DFT results

Crystal & Space group & Case & lab value & Theory & Remark & Highest-frequency Γ mode without LO–TO splitting [cm^-1] \\
\hline
Cs$_2$SbNbO$_6$ & #123 & - & - & PBEsol & without LO-TO splitting & 605 \\
WAl & Cmmm & - & - & r2SCAN & without LO-TO splitting & 365 \\
zirconium aluminum boride (ZrAlB$_4$) & #47 & (001) in-plane biaxial strain of +2%, no out-of-plane cell relaxation & - & PBE & without LO-TO splitting & 909 \\
half-Heusler ZnLiN & - & - & - & MACE-MPA-0 (machine-learned potential) & without LO-TO splitting & 473 \\
zinc-blende BeSe & F-43m & -1% uniaxial strain along [110] & BeSe (F-43m): highest zone-centre phonon = 501 cm⁻¹ (film, Raman scattering) & PBEsol & without LO-TO splitting & 516 \\
hexagonal La2O3 & P-3m1 & -0.5% biaxial strain in the (0001) plane & unstrained La2O3 (P-3m1): highest zone-centre phonon = 408 cm⁻¹ (single crystal, Raman spectroscopy) & PBE & without LO-TO splitting & 427 \\
ordered Sn$_{0.2}$Si$_{0.8}$C & #119 & sheared by +3.6% between the [100] and [001] axes & - & PBE & without LO-TO splitting & 865 \\
titanium zirconium vanadium silicide (Ti$_2$ZrVSi$_4$) & #47 & - & - & PET-OMAD-S (machine-learned potential) & without LO-TO splitting & 402 \\
hexagonal Li$_3$P & - & under biaxial strain of +3% in the (0001) plane & - & CHGNet 0.3.0 (machine-learned potential) & without LO-TO splitting & 491 \\
B5P3N2 & R3m & - & - & GFN1-xTB (tight binding) & without LO-TO splitting & 989 \\
wurtzite GaN & - & +1% strain applied along the [11$\bar{2}$0] axis & unstrained GaN (P63mc): highest zone-centre phonon = 692 cm⁻¹ (300 K, inelastic x-ray scattering) & vdW-DF-cx & without LO-TO splitting & 658 \\
CoNiAl$_2$ intermetallic & #123 & at 16 GPa & - & PBEsol & without LO-TO splitting & 436 \\
tetragonal TiBaO$_3$ & #99 & at 8 GPa & TiBaO3 (tetragonal perovskite, P4mm) at ambient pressure: highest zone-centre phonon = 520 cm⁻¹ (powder, 300 K, Raman spectroscopy) & PBE & without LO-TO splitting & 513 \\
Al$_3$RhRu$_4$NbTi & #38 & - & - & PET-OMat-S (machine-learned potential) & without LO-TO splitting & 331 \\
ordered Sc$_{0.5}$In$_{0.5}$N & #123 & - & - & PET-MAD-S 1.6 (machine-learned potential) & without LO-TO splitting & 518 \\
ruthenium niobium oxide (RuNbO$_4$) & #65 & - & - & SevenNet-0 (machine-learned potential) & without LO-TO splitting & 618 \\
ordered Hf$_{0.5}$Zr$_{0.5}$WMo & #44 & - & - & PET-OMAD-S (machine-learned potential) & without LO-TO splitting & 307 \\
ordered NaCl$_{0.5}$Br$_{0.5}$ & #166 & - & - & PBE & doubtful; without LO-TO splitting & 215 \\
strontium hafnium tin oxide (Sr$_2$HfSnO$_6$) & #87 & +2% strain applied along the [110] axis & - & LDA & without LO-TO splitting & 808 \\
CuAl & P4/mmm & on the lattice of TiAl & - & PBE+rVV10L & without LO-TO splitting & 142 \\
barium selenide (BaSe$_3$) & #113 & under biaxial strain of +2.25% in the (001) plane & - & PET-OMAD-S (machine-learned potential) & without LO-TO splitting & 237 \\
C & - & sheet, +1% uniaxial strain in its plane, at right angles to a shortest lattice vector, other dimensions held & - & PW91 & doubtful: the k-mesh, or the interpolation on it, may be too coarse; without LO-TO splitting & 1575 \\
CdSnSSe & - & 2D form & - & PBEsol & without LO-TO splitting & 270 \\
WLaSrTlO$_6$ & #216 & - & - & PBE & without LO-TO splitting & 831 \\
1T-HfSe2 & P-3m1 & -3% biaxial strain in the (0001) plane & - & rev-vdW-DF2 & without LO-TO splitting & 229 \\
tin platinum selenide (SnPtSe$_4$) & - & 2D form, -1% in-plane biaxial strain & - & PBEsol & without LO-TO splitting & 240 \\
MgAl3B8 & Pmmm & +3.6% biaxial strain in the (001) plane & - & PBEsol & without LO-TO splitting & 948 \\
HfIn intermetallic & #221 & - & - & PBEsol & without LO-TO splitting & 149 \\
gallium aluminum telluride (GaAlTe$_3$) & #12 & - & - & PET-MAD-S 1.6 (machine-learned potential) & without LO-TO splitting & 279 \\
Hf2ZrTiO8 & P-4m2 & - & - & LDA & without LO-TO splitting & 687 \\
lead zirconium nitride (PbZrN$_2$) & #156 & - & - & PET-MAD-S 1.6+D3(BJ) (machine-learned potential) & without LO-TO splitting & 708 \\
ordered In$_{0.5}$Ga$_{0.5}$As$_{0.5}$Sb$_{0.5}$ & #160 & under biaxial strain of +2.4% in the (0001) plane & - & PBE & without LO-TO splitting & 200 \\